Computed values

When Mo3N6W2Zr [P312] is calculated with DFT (PBEsol), the DOS within ~0.4 eV of EF is 0.441 states/eV per atom.
When Ni substituting for Mo (site 2 of 2) in beta-MgMoO4 [C2/m] (1 in 4) is calculated with PBEsol+DMFT, the max. long-lived d moment (PM state) is 0.000 μB and the largest equal-time local magnetic moment of any d shell is 1.264 μB.
We ran DFT (r2SCAN) on substitutional Fe on the Hf site in Hf2Si [I4/mcm] (1 of 16 replaced) and found that its DOS within ~0.4 eV of EF is 0.477 states/eV per atom, its near-EF spin polarization is 11.93 %, its net μ_spin per cell is 2.656 μB and its largest single-site spin moment (m_max) is 3.006 μB.
We ran DFT (r2SCAN) on a neutral Hf vacancy in HfNbO4 [P-421m] (24-atom cell) and found that its mean outward displacement of first-shell atoms from the defect site is 0.174 Å and its maximum host-atom displacement is 0.260 Å.
When substitutional Br on the Te site in AlTe2Zr6 [P31m] (1 of 6 replaced) is calculated with DFT (r2SCAN), the substitution energy E_sub is 1.75 eV.
Measurements on Lu2O7Si2 (P43212) find a volume of 11.70 Å³/atom (293 K, diffraction). When Lu2O7Si2 [P4_32_12] is calculated with DFT (PBEsol), the atomic volume is 11.6 Å3/atom.
When Mo2O3 [R-3c] is calculated with PBEsol+DMFT, the max. long-lived d moment (PM state) is 0.000 μB, the largest equal-time local magnetic moment of any d shell is 1.628 μB and the mass enhancement m*/m is 1.139.
We ran DFT (r2SCAN) on a (10-10)-oriented surface of LaPdSn [P-62m] (thickness t = 19.7 Å) and found that its DOS within ~0.2 eV of EF is 0.426 states/eV per atom.
When the neutral Ag vacancy in Ag2CaGe2 [I4/mmm] (pure-element reservoirs, 25-atom supercell) is calculated with DFT (r2SCAN), the E_form is 0.86 eV.
We ran PET-OMat-S (machine-learned potential) on Ge3Nb3Ta2Ti [R3] (remark: doubtful: the cell and its end members may not have kept one structure) and found that its alloy formation enthalpy from the R3 parent compounds TiNb5Ge3 and TiTa5Ge3 is -3.309 meV atom⁻¹.
When the neutral Al vacancy (site 4 of 4) in Al4GaInP6 [P3m1] (supercell size: 48 atoms) is calculated with RS-DDH (remark: doubtful: the moment doesn't fit the electron count, so bands are partly filled on this k-mesh), the calculated widest band gap in the vicinity of the Fermi level is 0.872 eV, the calculated E_gap (HOMO-LUMO) is 0.000 eV, the net μ_spin per cell is 1.5 μB and the largest single-site spin moment (m_max) is 0.291 μB.
We ran DFT (r2SCAN) on V substituting for Co in C15 NbCo2 [Fd-3m] (1 in 16) and found that its refractive index at 589 nm is 3.109 and its refractive index at 193 nm is 1.023.
We ran HSE06+D3(BJ) on Bi substituting for Se (next to 1 Sn and 2 Zr) in ZrSnS2Se2 [C2/m] (1 in 8) and found that its calculated E_gap (HOMO-LUMO) is 0.000 eV.
We ran r²SCAN+D3(BJ)+SOC on a (100)-oriented surface of Cu2InSc2 [P4/mbm] (thickness t = 14.3 Å) and found that its DOS within ~0.2 eV of EF is 0.807 states/eV per atom.
We ran MS-B86bl on a (001)-oriented surface of FePt2 [I4/mmm] (thickness t = 22.6 Å) (remark: doubtful: it includes the strain energy of another functional's geometry) and found that its surface formation energy is 1.67 J/m².
We ran DFT (PBEsol) on a (010)-oriented surface of CdCu2Se3SiTe [Cm] (thickness t = 8.2 Å) and found that its calculated lowest direct bandgap is 1.411 eV.
When NiPt2Ru3 [Cm] is calculated with DFT (r2SCAN), the DOS within ~0.2 eV of EF is 1.164 states/eV per atom, the Hill-averaged shear modulus GH is 114.7 GPa, the isotropic Young's modulus in the Voigt–Reuss–Hill (VRH) scheme is 304.0 GPa, the νH is 0.325, the isotropic aggregate VP is 5.395 km/s and the polycrystalline shear wave velocity is 2.746 km/s.
When substitutional Br on the Se site in a sheet of Bi2S2Se (1 of 7 replaced) is calculated with r²SCAN+D4, the work function φ is 4.69 eV.
When Al4As4GaP [Imm2] is calculated with DFT (r2SCAN) (remark: doubtful), the conduction-band effective mass is 0.33 m_e.
When O4SiZn2 (willemite, R-3) is measured, the static permittivity is 6.6 (ceramic, at microwave frequency). When O4SiZn2 [I-42m] is calculated with DFT (PBEsol), the static dielectric constant is 6.8.
We ran hybrid DFT (HSE06) on a (100)-oriented surface of CrRu3 [Imm2] (thickness t = 5.3 Å) and found that its DOS within ~0.2 eV of EF is 0.827 states/eV per atom.
When a neutral Nb antisite on the Ru site (4-fold site) in B2Nb3Ru5 [P4/mbm] (supercell size: 40 atoms) is calculated with hybrid DFT (HSE06), the DOS within ~0.4 eV of EF is 0.245 states/eV per atom.
We ran Stillinger-Weber (force field) on HgZn2Se3 [Cc] and found that its compression modulus is 61 GPa.
We ran DFT (r2SCAN) on As2O6Sr [P6_3/mcm] and found that its ΔEf is -1.94 eV per atom.
When a (110)-oriented surface of HfNb5Ta4 [P4/mmm] (thickness t = 9.3 Å) is calculated with hybrid DFT (HSE06), the work function φ is 4.77 eV.
We ran DFT (r2SCAN) on Pb4S2Se3Sn2Te [Cm] (remark: doubtful: it includes the strain energy of another functional's geometry) and found that its alloy formation enthalpy from the P3m1 parent compounds Pb2SnSTe2 and Pb2SnSSe2 is 9.206 meV atom⁻¹.
When Co substituting for Ni in Sr2NiCuSb2 [P-6m2] (1 in 4) is calculated with AM05 (remark: doubtful: it includes the strain energy of another functional's geometry), the substitution energy E_sub is 0.94 eV.
When a neutral Zn vacancy (next to 4 S) in Mg2Zn3S4Se [Cm] (30-atom cell, from the pure elements) is calculated with DFT (r2SCAN), the E_form is 4.83 eV.
When substitutional W on the Ga site in GaInO4Zn [R3m] (1 of 4 replaced) is calculated with DFT (r2SCAN) (remark: doubtful: the moment doesn't fit the electron count, so bands are partly filled on this k-mesh), the net μ_spin per cell is 2.111 μB and the largest single-site spin moment (m_max) is 1.015 μB.
We ran PET-OMat-S (machine-learned potential) on a (11-20)-oriented surface of Cd2HgSSe2 [P3m1] (thickness t = 4.3 Å) and found that its surface formation energy is 0.18 J/m².
When substitutional S on the P site in B8 AlP (1 of 24 replaced) is calculated with DFT (PBEsol), the substitution energy E_sub is -1.20 eV.
When CCoPtY2 [P4/mmm] is calculated with optB86b-vdW, the DOS within ~0.4 eV of EF is 0.495 states/eV per atom.